Calculated properties

compound  space group  case  expt.  functional  remark  result
NbSn2  Fddd  +0.5% uniaxial strain along [010]  -  r²SCAN  -  density of states within about 0.4 eV of the Fermi level 0.471 states/eV per atom
orthorhombic SnSi3CGe3  #25  -  -  LDA  -  density of states within about 0.2 eV of the Fermi level 0.128 states/eV per atom
hexagonal Lu3Mn3Ga2Si  #174  (0001) plane strained biaxially by -3%  -  PBEsol  -  magnetic moment 0.8 μB/atom
GeSn2N4  P21/m  +1% biaxial strain in the (001) plane  -  PET-OMat-S (machine-learned potential)  -  energy relative to the unstrained cell 1.833 meV/atom; mean in-plane stress, positive in tension 1.898 GPa
orthorhombic PbPt3S4  #47  -  -  PET-OMAD-S (machine-learned potential)  without LO-TO splitting  highest zone-center phonon 443 cm-1
trigonal Au3Cu3Sn5Bi  #156  (0001) plane strained biaxially by +2.4%  -  PET-OMAD-S (machine-learned potential)  -  volume 21 Å³/atom
tetragonal Sr2FeTaO6  #123  under uniaxial strain of +1.6% in the [100] direction  unstrained Sr2FeTaO6 (P21/c): volume = 12.57 Å³/atom (diffraction)  SevenNet-0 (machine-learned potential)  -  volume 13 Å³/atom
hexagonal WMoS2Se2  #187  (0001) plane strained biaxially by -2.4%  -  rev-vdW-DF2  -  strain normal to the (0001) plane 1.083 %
orthorhombic CdHgSeTe  #25  -  -  revPBE+D3(BJ)  -  calculated band gap 0.0 eV
elpasolite Cs2LiLaCl6  #225  -  -  PBEsol  -  calculated smallest direct gap 4.589 eV
hexagonal RbLiO  #194  -  -  LDA  -  density 4.217 g/cm³; mean distance to the nearest neighbour 2.275 Å; lattice constant a 3.404 Å; lattice constant c 8.509 Å; mean distance from the Rb site to its 12 nearest neighbours 2.896 Å
PbSrGe2O6  P4/mmm  on the lattice of BaSrGe2O6  -  PBE  -  shear modulus (Hill average) 99.07 GPa; Young's modulus (Hill average) 238.6 GPa; elastic constant C11 225.9 GPa; elastic constant C12 87.99 GPa; elastic constant C13 88.74 GPa; elastic constant C33 228.3 GPa
orthorhombic Rb2Pd3Te4  #70  -  -  PBE  -  density 5.552 g/cm³; mean distance to the nearest neighbour 2.940 Å; lattice constant a 6.910 Å; lattice constant b 11.99 Å; lattice constant c 28.91 Å; mean distance from the Te site to its 3 nearest neighbours 2.651 Å
anti-CdI2-type Ag2O  -  -  Ag2O (Pn-3m): volume = 17.50 Å³/atom (diffraction)  r²SCAN  -  volume 14 Å³/atom
hexagonal diamond Si  P63/mmc  -0.5% biaxial strain in the (10-10) plane  unstrained Si (4-layer polytype, P63/mmc): band gap = 1.2 eV (optical transmission)  HSE06@PBE  -  calculated band gap 0.9 eV
orthorhombic W2Co2CuAl3  #47  external pressure of 8 GPa  -  PET-MAD-S 1.6 (machine-learned potential)  -  volume 13 Å³/atom
CrMoO6  -  two-dimensional structure  -  HSEsol  doubtful: the run may have ended in a false, metastable or unconverged electronic or spin state  electron affinity 7.7 eV
cubic SrTiO3  -  ε_biax = +1.6% in the (001) plane, all other strains zero  unstrained SrTiO3 (Pm-3m): band gap = 3.2 eV (powder, photoelectrochemical photocurrent spectrum)  PBE  -  calculated band gap 1.7 eV
rhombohedral Co4GeSi3  #146  under uniaxial strain of +0.5% in the [0001] direction  -  PBEsol  -  lattice constant a 6.262 Å; lattice constant c 7.771 Å; density 7.412 g/cm³; mean distance to the nearest neighbour 2.320 Å; shortest distance from Ge to its first shell of neighbours 2.362 Å; longest distance from Ge to its first shell of neighbours 2.762 Å
ZrPtSi2  Pmma  -  -  revPBE  doubtful: it includes the strain energy of another functional's geometry  formation energy -0.6 eV/atom
monoclinic CoNi3Ge4  #6  under uniaxial strain of -3% in the [001] direction  -  PBEsol  -  lattice constant a 5.312 Å; lattice constant b 3.452 Å; lattice constant c 5.627 Å; density 8.459 g/cm³; mean distance to the nearest neighbour 2.315 Å; shortest distance from Ni to its first shell of neighbours 2.304 Å
Al4P3As  Amm2  -  -  MACE-MPA-0 (machine-learned potential)  -  bulk modulus 95 GPa
cubic perovskite LaCoO3  -  external pressure of 7.5 GPa  -  r²SCAN+rVV10  doubtful  largest spin moment on one atom 1.489 μB
CdRh2O4  Fd-3m  -  -  HSE06@PBE  -  calculated band gap 2.5 eV
orthorhombic W4MoN5  #38  ε = +2% along [010], all other strain components zero  -  PBE  -  density of states within about 0.2 eV of the Fermi level 0.549 states/eV per atom; uniaxial stress, positive in tension 11.77 GPa
trigonal SnAs2CSe5  #156  -  -  PBE  doubtful: it includes the strain energy of another functional's geometry  formation energy 0.4 eV/atom
cubic CaHgBi  #216  at the lattice parameters of CaAuBi  -  PET-MAD-S 1.6 (machine-learned potential)  without LO-TO splitting  highest zone-center phonon 167 cm-1
monoclinic CoAgP4  #14  at the lattice parameters of CoAgAs4  -  SCAN  -  density of states within about 0.4 eV of the Fermi level 0.447 states/eV per atom
tetragonal Na2Li3F5  #139  ε_biax = +3% in the (001) plane, all other strains zero  -  PBE  -  calculated smallest direct gap 6.306 eV
HfSi5N8  R-3m  -  -  GFN1-xTB (tight binding)  -  calculated smallest direct gap 1.509 eV
TiAgCu2  Fm-3m  -  -  PBE  -  density 8.121 g/cm³; mean distance to the nearest neighbour 2.658 Å; lattice constant a 6.139 Å; mean distance from the Cu site to its 8 nearest neighbours 2.658 Å
zinc-blende CdTe  F-43m  -  band gap = 1.45 eV (cubic)  r²SCAN  -  calculated band gap 1.2 eV